First-principles data

Sc₅BSe₄ [I4/m] / r²SCAN+rVV10 / atomic volume 19.2 A^3/atom
Sm₆OsO₁₂ (samarium osmium oxide) [R3̄] / r²SCAN / atomic volume 14.5 A^3/atom
NiAs-type ScTe / r²SCAN / atomic volume 25.7 A^3/atom
BiIn₃S₄ (bismuth indium sulfide) [Cc] / HSE06+D3 / atomic volume 24.2 A^3/atom
Rb₂Zn₂O₃ (rubidium zinc oxide) [P2₁/c] / vdW-DF3-opt2 / atomic volume 15.9 A^3/atom
Tm-Pd-Tl compound Tm₄PdTl [F4̄3m] / r²SCAN / atomic volume 25.7 A^3/atom
Ca-Sc-Ni compound CaSc₃Ni₈ [R3m] / r²SCAN / atomic volume 13.8 A^3/atom
Y-Mg-Pd compound YMg₂Pd₅ [I4/mmm] / r²SCAN / atomic volume 16.4 A^3/atom
CuCr₂Te₄ (copper chromium telluride) [Fd3̄m] / r²SCAN / atomic volume 25.1 A^3/atom
Sc₃AsSe₂ [Immm] / r²SCAN / atomic volume 20.5 A^3/atom
Al₄SiO₈ [P1̄] / r²SCAN+rVV10 / atomic volume 10.7 A^3/atom
Ba-Pd-Ga compound Ba₂PdGa₇ [P4mm] / r²SCAN / atomic volume 22.2 A^3/atom
LiZn2InTe4 [I-42m] / HSE06+D3 / atomic volume 29.0 A^3/atom
Cs₂SnSe₃ (cesium tin selenide) [C2/m] / HSE06 / atomic volume 42.1 A^3/atom [observed: volume 41.20 Å³/atom (diffraction)]
SnNb2O6 [C2/c] / r²SCAN+rVV10 / atomic volume 12.8 A^3/atom [observed: volume 12.87 Å³/atom (diffraction)]
Na₂RbAsO₄ [I4̄2m] / r²SCAN / atomic volume 15.6 A^3/atom
TaGe (tantalum germanide) [Pnma] / r²SCAN / atomic volume 16.6 A^3/atom
PtGaO₄ (platinum gallium oxide) [I4₁md] / r²SCAN / atomic volume 10.4 A^3/atom
V-Sn compound V₃Sn [Cmcm], non-spin-polarized / r²SCAN / atomic volume 15.3 A^3/atom [observed: V3Sn (Pm-3n): volume 14.99 Å³/atom (diffraction)]
Ca₂AsI [R3̄m] / r²SCAN / atomic volume 31.0 A^3/atom [observed: volume 31.10 Å³/atom (diffraction)]
Pm-Mg-In compound PmMgIn₂ [P4/mmm] / r²SCAN+rVV10 / atomic volume 24.6 A^3/atom
Tb₂MgTiO₆ (terbium magnesium titanium oxide) [P2₁/c] / r²SCANh / atomic volume 11.3 A^3/atom
KZnScTe3 [Cmcm] / r²SCAN+rVV10 / atomic volume 30.4 A^3/atom
Sn₅Te₆ (tin telluride) [R3̄m] / HSE06 / atomic volume 32.4 A^3/atom